Simulation summary

When GdPt (Pnma) is measured, the saturation moment per atom is 3.35 μB (polycrystal, 4.2 K, spontaneous magnetization).
Q: What does r2SCAN give for GdPt [Pnma]?
A: The magnetization is 1.88 T and the spin polarization P at the Fermi energy is 9 %.

Task: estimate the r2SCAN+rVV10 result for I2S3U2 [C2/m].
Answer: magnetization 0.25 T

Task: estimate the r2SCAN+U result for Cl6LaNp [P-6].
Answer: magnetization 0.22 T

Task: estimate the r2SCAN result for F6Rb3Yb [P2_1/c].
Answer: magnetization 0.057 T

Task: estimate the r2SCAN+U result for CrO4Rh [P2_1/c].
Answer: magnetization 0.20 T and spin polarization P at the Fermi energy 79 %

Q: What does r2SCAN+rVV10 give for Cs2CeAsS3Cl2 [Pnma]?
A: The magnetization is 0.043 T.

Q: What does r2SCAN give for Ba3Cu2Ga4 [P-6m2]?
A: The magnetization is 0.013 T and the spin polarization P at the Fermi energy is -13 %.

Q: What does r2SCAN give for La6O12Pt [R-3]?
A: The magnetization is 0.076 T.